Simulation summary

| crystal | space group | case | method | remark | compression modulus [GPa] | expt. |
|---|---|---|---|---|---|---|
| Ag | - | - | EAM (force field) | - | 104 | bulk modulus = 101 GPa |
| SnSrHf2O6 | P4/mmm | at 3 GPa | PET-OMat-S (machine-learned potential) | - | 177 | - |
| W2MoTa | No. 216 | - | SevenNet-0 (machine-learned potential) | - | 275 | - |
| B2 RuAl | No. 221 | - | GGA-PBEsol | - | 219 | bulk modulus = 208 GPa (polycrystal, experimental column of Table 8) |
| ordered TiS1.5Se0.5 | No. 156 | at the lattice parameters of Hf2S3Se | PBE+D3(BJ) | - | 13 | - |
| ordered W0.5Mo0.5Se3 | No. 123 | - | PET-OMAD-S (machine-learned potential) | - | 81 | - |
| GaInO3 | No. 194 | - | PET-MAD-S 1.6 (machine-learned potential) | - | 192 | - |
| ordered SnS0.5Se0.5 | No. 123 | at the lattice parameters of Pb2SSe | DFT-LDA | - | 45 | - |
| CoFeNdGe2 | No. 119 | - | SevenNet-l3i5 (machine-learned potential) | - | 116 | - |
| InGaPSb | Pmm2 | on the lattice of InGaAsSb | GGA-PBE | - | 37 | - |
| BAlAsN | No. 156 | - | GGA-PBEsol | - | 153 | - |
| TaW | Pm-3m | - | GGA-PBEsol | - | 265 | - |
| ReVSr2O6 | No. 225 | - | GGA-PBEsol | - | 196 | - |
| Ge3C | No. 115 | - | PET-OMAD-S (machine-learned potential) | - | 104 | - |
| ZnCuO2 | No. 156 | - | MACE-MPA-0 (machine-learned potential) | - | 127 | - |
| ordered TaSi0.5Ge0.5 | No. 47 | - | GGA-PBE | - | 171 | - |
| Mg3CuO4 | Pm-3m | on the lattice of Mg3CdO4 | MACE-MPA-0 (machine-learned potential) | - | 86 | - |
| TiZrMg4O8 | No. 12 | - | rigid-ion Morse (force field) | - | 146 | - |
| Pt3Mn | No. 221 | at the lattice parameters of MnNi3 | GGA-PBE | - | 789 | - |
| KI | Fm-3m | - | SevenNet-0 (machine-learned potential) | - | 11 | bulk modulus = 12.2 GPa (NaCl structure, 298 K, from single-crystal elastic constants) |
| AlY2N3 | No. 186 | - | GGA-PBEsol | - | 130 | - |
| Cr2ZnO4 | No. 141 | - | GGA-PBEsol | - | 196 | Cr2ZnO4 (spinel, Fd-3m): bulk modulus = 183.1 GPa |
| ordered Cd0.25Zn0.75O | No. 123 | - | MACE-MPA-0 (machine-learned potential) | - | 154 | - |
| Al3PAsBi | Imm2 | - | MACE-MPA-0 (machine-learned potential) | - | 66 | - |
| rhombohedral CsGeBr3 | No. 160 | - | PBEsol+D3 | doubtful: this method may have relaxed the cell to another structure than the given one | 32 | - |
| Zr3Si3N8 | No. 174 | - | GGA-PBEsol | - | 125 | - |
| Sn5Si3 | P-43m | - | r²SCAN | - | 57 | - |
| ordered Sc0.8Ga0.2N | No. 160 | - | PET-MAD-S 1.6+D3(BJ) (machine-learned potential) | - | 147 | - |
| Mg3ZnSe4 | P-43m | - | r²SCAN | - | 53 | - |
| Al5PSb4 | R3m | - | PET-OMAD-S (machine-learned potential) | - | 55 | - |
| MgCdSn2P4 | I-4 | - | PET-OMat-S (machine-learned potential) | - | 55 | - |
| BiSbS3 | No. 160 | - | DFT-LDA | - | 51 | - |